Simulation summary

Crystal, Space group, Case, Functional, Remark, Result, observed
copper dialuminide, "Amm2, #38", at 1.5 GPa, GGA-PBE, doubtful, DOS near EF (about ±0.2 eV) 0.332 states/eV per atom, -
Ta2O5, Pmmn, -, HSE06@PBE, -, computed energy gap 4.01 eV, Ta2O5 (phase not stated): band gap = 4.2 eV (300 K)
rutile manganese(IV) oxide, -, -, GGA-PBEsol, -, DOS near EF (about ±0.2 eV) 0.229 states/eV per atom; maximum local spin moment 2.425 Bohr magnetons, ordered moment = 2.34 μB (for Mn)
Cd2ZnTe3, Cc, -, revPBE+D3(BJ), doubtful: it includes the strain energy of another functional's geometry, relative energy E_rel (reference: Imm2 ordering) -1.790 meV atom⁻¹, -
zinc monoxide, "F4̄3m, #216", +3.6% shear strain between [001] and [110], Tersoff (force field), without LO-TO splitting, top zone-centre optical mode 664 cm-1, "unstrained ZnO (P63mc): highest zone-centre phonon = 551.7 cm⁻¹ (single crystal, 10 K, inelastic neutron scattering)"
Ruddlesden-Popper dibarium stannate, "I4/mmm, #139", -, MACE-MPA-0 (machine-learned potential), -, enthalpy of formation -2.47 eV/atom, -
LaLuAl₂O₆, "P4/mmm, #123", -, GGA-PBE, -, crystallographic density Dx 7.284 g/cm³; mean distance to the closest neighbouring atom 2.018 angstrom; unit-cell parameter a 3.754 angstrom; unit-cell parameter c 7.503 angstrom; mean distance between the lutetium site and the 12 closest atoms 2.624 angstrom, -
MoAl, "Cmmm, #65", "+4.5% uniaxial strain along [100], other dimensions held", r²SCAN, -, minimum optical phonon frequency ω_min at the Γ point (imaginary modes negative) 106.7 cm-1, -
In3GaSb4, P-43m, -, r²SCAN, -, V/N 33.6 Å^3/atom, -
Ta₄GeC₃, "P4̄3m, #215", -, r²SCAN+rVV10, -, V/N 16.1 Å^3/atom, -
Ruddlesden-Popper distrontium stannate, "I4/mmm, #139", +1.6% biaxial strain in the (110) plane, HSE06@PBE, -, computed energy gap 4.28 eV, "unstrained Sr2SnO4 (Cmce): optical gap = 4.6 eV (roughly, at an unstated temperature, by optical absorption)"
BiSbTe₃, -, "two-dimensional (2D) nanosheet, +3% biaxial strain in its plane", SCAN, -, CBM depth below vacuum 4.84 eV, -
PtAuZn₂Ge₂, "R3̄m, #166", -, SevenNet-l3i5 (machine-learned potential), -, C11 69.41 GPa; C12 77.80 GPa; C13 64.48 GPa; C33 88.42 GPa; C44 4.78 GPa, -
Ba₂RuPbO₆, "P4/mmm, #123", -, r²SCAN, -, computed energy gap 0.00 eV, -
SnSi₁₁, "C2, #5", -, PET-OMat-S (machine-learned potential), -, Debye temperature from elastic wave velocities 529.5 K, -
ordered Sc₀.₆In₀.₂Al₀.₂N, "Cm, #8", -, r²SCAN, -, unit-cell parameter a 9.950 angstrom; length of lattice vector b 4.495 angstrom; unit-cell parameter c 7.003 angstrom; crystallographic density Dx 5.173 g/cm³; mean distance to the closest neighbouring atom 2.143 angstrom; cell angle beta (conventional cell) 134.7 °, -